## Co4GaMg3 (space group P4/mmm)
DFT (r2SCAN) results
remark: doubtful: it relaxed to a cell whose proportions differ from the given one's by over 8%; without LO-TO splitting
highest optical phonon frequency at Γ: 318 cm-1

## rock-salt AsSn (space group Fm-3m)
DFT (LDA) results
remark: without LO-TO splitting
highest optical phonon frequency at Γ: 97 cm-1

## Br3C3N3 (space group C2/c)
HSE06+D3(BJ) results
remark: without LO-TO splitting
highest optical phonon frequency at Γ: 1533 cm-1
experimental value: Br3C3N3 (Pmmn): highest zone-centre phonon = 2190 cm⁻¹ (polycrystal, 78 K, Raman)

## MgY2Ni4Sn3 (space group P-4m2)
PET-OMat-S (machine-learned potential) results
remark: without LO-TO splitting
highest optical phonon frequency at Γ: 289 cm-1

## Zn4SSe2Te (space group Pmm2)
Stillinger-Weber (force field) results
remark: without LO-TO splitting
highest optical phonon frequency at Γ: 429 cm-1

## ReRu2Sb (space group I4/mmm)
DFT (PBEsol) results
remark: without LO-TO splitting
highest optical phonon frequency at Γ: 247 cm-1

## Al3Co3TaW (space group Pmm2)
MACE-MPA-0 (machine-learned potential) results
remark: without LO-TO splitting
highest optical phonon frequency at Γ: 374 cm-1

## C6N6O3 (space group P21/c), at 6 GPa
HSE06+D3(BJ) results
remark: without LO-TO splitting
highest optical phonon frequency at Γ: 2417 cm-1